First-principles data

alpha-Sn (Fd-3m) by PBEsol -> bulk modulus K 42 GPa; vs measured: bulk modulus = 42.5 GPa (semiconducting form)
MgNiP (F-43m) by PBEsol -> bulk modulus K 117 GPa
K4HBr3 (Pm-3m) by PBEsol -> bulk modulus K 15 GPa
MgSe (Cmc21) by PBEsol -> bulk modulus K 48 GPa; vs measured: MgSe (Fm-3m): bulk modulus = 62.8 GPa (powder, energy-dispersive X-ray diffraction under pressure)
NaLi7Se4 (P-43m) by PET-OMAD-S (machine-learned potential) -> bulk modulus K 32 GPa
HfZr2CN2 (P3m1) by PET-OMAD-S (machine-learned potential) -> bulk modulus K 233 GPa
ordered Ta0.5Nb0.5C (P4/mmm) by MACE-MPA-0 (machine-learned potential) -> bulk modulus K 362 GPa
beta-cristobalite SiO2 (I-42d), biaxially strained by +3% in the (001) plane by PBEsol -> bulk modulus K 22 GPa; vs measured: unstrained SiO2 (amorphous, fused silica): bulk modulus = 38 GPa